InBP2 (P3m1) (-1.5% biaxial strain in the (0001) plane) was studied in r²SCAN, where its density of states within about 0.2 eV of the Fermi energy equals 0.124 states/eV per atom, its strain-induced change in total energy equals 4.882 meV/atom and its mean in-plane stress σ_∥ (positive = tensile) equals -2.693 GPa. Within LDA, L12 TiPt3 (uniaxial strain ∥ [001]: +1%, transverse dimensions constant) (remark: doubtful) is found to have a density of states within about 0.2 eV of the Fermi energy of 0.488 states/eV per atom and a mean carrier speed at the Fermi energy of 2.323 10⁵ m/s. Within PBEsol, Au6InAl (P4/mmm) (on the lattice of Pt6InAl) is found to have a density of states within about 0.2 eV of the Fermi energy of 0.292 states/eV per atom. CsLiHg4Bi2 (P3m1, trigonal) was studied in PBEsol, where its density of states within about 0.2 eV of the Fermi energy equals 0.351 states/eV per atom. Within AM05, CrNiCo4Al2 (R-3m) is found to have a density of states within about 0.2 eV of the Fermi energy of 1.122 states/eV per atom, a spin polarization around the Fermi energy of 26.60 % and a max. atomic spin moment m_s of 1.367 Bohr magnetons. Within r²SCAN, FeCoNi2 (I4/mmm, tetragonal) ((001) plane strained biaxially by +1.2%) is found to have a density of states within about 0.2 eV of the Fermi energy of 0.589 states/eV per atom, a mean carrier speed at the Fermi energy of 4.193 10⁵ m/s, a spin polarization around the Fermi energy of -53.45 %, a max. atomic spin moment m_s of 2.997 Bohr magnetons, a strain-induced change in total energy of 3.009 meV/atom and a mean in-plane stress σ_∥ (positive = tensile) of 3.566 GPa. Within r²SCAN, Ti2Ag3 (I4/mmm, tetragonal) is found to have a density of states within about 0.2 eV of the Fermi energy of 0.613 states/eV per atom, a spin polarization around the Fermi energy of 0.31 % and a max. atomic spin moment m_s of 0.840 Bohr magnetons. Fe2Co3PdNi2 (Cmmm, orthorhombic) was studied in HISS, where its density of states within about 0.2 eV of the Fermi energy equals 0.227 states/eV per atom, its spin polarization around the Fermi energy equals -32.87 % and its max. atomic spin moment m_s equals 3.308 Bohr magnetons. Within TM, Sn3S5Te (P3m1, trigonal) is found to have a density of states within about 0.2 eV of the Fermi energy of 0.178 states/eV per atom. Mn3Ge (Pm-3m, cubic) (under uniaxial strain of -3% in the [001] direction) was studied in TM, where its density of states within about 0.2 eV of the Fermi energy equals 1.002 states/eV per atom, its mean carrier speed at the Fermi energy equals 2.092 10⁵ m/s, its spin polarization around the Fermi energy equals 39.71 % and its max. atomic spin moment m_s equals 1.842 Bohr magnetons. Measurements on Mn3Ge (P63/mmc) find an ordered moment of 2.5 μB (for Mn, roughly, at 100 K, by neutron diffraction, on a powder). TaMnAl2 (P4/mmm) (on the lattice of VMnAl2) was studied in r²SCAN, where its density of states within about 0.2 eV of the Fermi energy equals 0.465 states/eV per atom, its spin polarization around the Fermi energy equals -14.24 % and its max. atomic spin moment m_s equals 2.924 Bohr magnetons. Within PBEsol, Ca2MgHgP4 (I-4m2, tetragonal) is found to have a density of states within about 0.2 eV of the Fermi energy of 0.195 states/eV per atom. AlTaNb2W4 (C2/m) was studied in r²SCAN, where its density of states within about 0.2 eV of the Fermi energy equals 0.486 states/eV per atom. Within HISS, Mo3Co2NiSi3 (P3m1, trigonal) is found to have a density of states within about 0.2 eV of the Fermi energy of 0.439 states/eV per atom. Ba5AuZn4 (P4/mmm, tetragonal) was studied in PBEsol, where its density of states within about 0.2 eV of the Fermi energy equals 0.850 states/eV per atom. Within r²SCAN, TaMo (Pm-3m, cubic) is found to have a density of states within about 0.2 eV of the Fermi energy of 0.637 states/eV per atom and a mean carrier speed at the Fermi energy of 7.515 10⁵ m/s. Within PBEsol, Pb2ZnSnS4 (R-3m, rhombohedral) is found to have a density of states within about 0.2 eV of the Fermi energy of 0.041 states/eV per atom, a Voigt–Reuss–Hill shear modulus of 11.51 GPa, a modulus of elasticity (Hill average) of 32.65 GPa, a second-order elastic constant C11 of 74.37 GPa, a second-order elastic constant C12 of 66.64 GPa and a second-order elastic constant C13 of 54.45 GPa. Within PBEsol, lanthanum carbide (LaC2) (Fm-3m, cubic) is found to have a density of states within about 0.2 eV of the Fermi energy of 0.889 states/eV per atom and a mean carrier speed at the Fermi energy of 5.105 10⁵ m/s. Within HSE12s, WIr2Co (Ama2) is found to have a density of states within about 0.2 eV of the Fermi energy of 0.366 states/eV per atom, a spin polarization around the Fermi energy of 4.43 % and a max. atomic spin moment m_s of 2.359 Bohr magnetons. B5N3As2 (Cm, monoclinic) ((001) plane strained biaxially by -2%) was studied in v2-sregTM, where its density of states within about 0.2 eV of the Fermi energy equals 0.042 states/eV per atom. iron cyanamide (FeCN2) (P63/mmc, hexagonal) was studied in r²SCAN (remark: not the ground state), where its density of states within about 0.2 eV of the Fermi energy equals 0.373 states/eV per atom, its spin polarization around the Fermi energy equals -100 % and its max. atomic spin moment m_s equals 3.619 Bohr magnetons. Within r²SCAN, In2Ge5 (R-3m, rhombohedral) (remark: doubtful) is found to have a density of states within about 0.2 eV of the Fermi energy of 0.418 states/eV per atom. Within SCAN+rVV10, AuHgF5 (C2/m, monoclinic) is found to have a density of states within about 0.2 eV of the Fermi energy of 0.388 states/eV per atom. FePdAs (P4/nmm, tetragonal) was studied in HSE06, where its density of states within about 0.2 eV of the Fermi energy equals 0.417 states/eV per atom, its spin polarization around the Fermi energy equals -19.68 % and its max. atomic spin moment m_s equals 3.301 Bohr magnetons.